crystal; space group; case; measured; method; remark; result
lithiowodginite (LiTa3O8); -; -; -; r2SCAN+D3(BJ); -; "mean electronic relative permittivity 4.736; long-wavelength refractive index (mean over directions) 2.176"
Zn3S2Te; I-4m2, #119; under biaxial strain of +3.6% in the (001) plane; -; DFT (LDA); -; volume 21.5 Å³ per atom
B4N2PAs; R3m, #160; uniaxial strain ∥ [0001]: -1.5%; -; DFT-r2SCAN; -; volume 9.1 Å³ per atom
VGeBi; I4mm; -; -; DFT (LDA); -; volume 18.2 Å³ per atom
epsilon-Ag3Sn; Pmmn; +0.75% uniaxial strain along [010]; -; DFT-PBEsol; -; lowest optical phonon at the zone centre (negative if imaginary) 66.31 cm⁻¹
Mg2SeCl2; P-3m1, #164; -; -; PET-OMAD-S+D3(BJ) (machine-learned potential); -; volume 20.5 Å³ per atom
BaScAgS2Se; Cmcm, #63; -; -; rMS-RPBEl; -; volume 24.6 Å³ per atom
ordered Sn0.125Ge0.25Si0.625; Pmm2, #25; -; -; GFN1-xTB (tight binding); -; calculated band gap 0.00 eV
ordered Mg0.5Cd0.5Te; R3m, #160; uniaxial strain ∥ [0001]: -3%, transverse dimensions constant; -; r2SCAN0; -; calculated band gap 3.11 eV
Mg2SiO4; Cmc21; at 20 GPa; Mg2SiO4 (forsterite, orthorhombic, Pnma) at ambient pressure: static permittivity 6.2; DFT-PBEsol; -; static permittivity 11.4
Sc2Ru4BCSi2; Amm2, #38; -; -; DFT-r2SCAN; -; volume 13.3 Å³ per atom
Bi4As2S3; P-3m1, #164; -; -; DFT (LDA); -; "elastic constant C33 58.53 GPa; elastic constant C44 41.83 GPa; Poisson's ratio (Hill average) 0.228"
Na2LiFe3O6; C2/m, #12; -; -; r2SCAN+SOC; -; "largest spin moment on one atom 4.118 μB; largest orbital moment on one atom, in size 0.014 μB"
ordered Zr0.5Ti0.5S3; Pm, #6; -; -; r2SCAN+D3(BJ); -; "lattice constant a 5.065 Å; lattice constant b 3.520 Å; lattice constant c 8.892 Å; density 3.500 g/cm³; mean distance to the nearest neighbour 2.290 Å; β of the conventional cell 97.24 °"
LiAl2BiO6; R3, #146; -; -; DFT-HSE06; -; calculated band gap 2.61 eV
burnt lime (CaO); -; under biaxial strain of +0.8% in the (111) plane; unstrained CaO (Fm-3m): highest zone-centre phonon 311 cm⁻¹; N12; without LO-TO splitting; top optical phonon 258 cm⁻¹
GeSeH2; Cm; -; -; DD-RSH-CAM; -; calculated smallest direct gap 3.700 eV
LiYAuAl; F-43m, #216; -; -; DFT-r2SCAN; -; hole mass (harmonic mean over directions) 0.303 m_e
MgPbSn2Te4; P2/m, #10; under biaxial strain of +4.5% in the (001) plane; -; DFT-PBEsol; -; volume 31.7 Å³ per atom
MgCd3S2Se2; Fmm2, #42; -; -; DFT (LDA); -; volume 25.5 Å³ per atom
Li2TiI6; R-3; -; -; rev-vdW-DF2; doubtful: it includes the strain energy of another functional's geometry; energy of formation -1.26 eV per atom
Cs4Na4Po3Te; I4mm, #107; -; -; SCAN+rVV10; -; mean electron mass 0.21 electron masses
SrCa4O5; C2/m; -1.6% biaxial strain in the (001) plane; -; DFT-PBEsol; without LO-TO splitting; top optical phonon 472 cm⁻¹
CuAgGa2O4; P2/m; -; -; DFT-r2SCAN; -; volume 11.5 Å³ per atom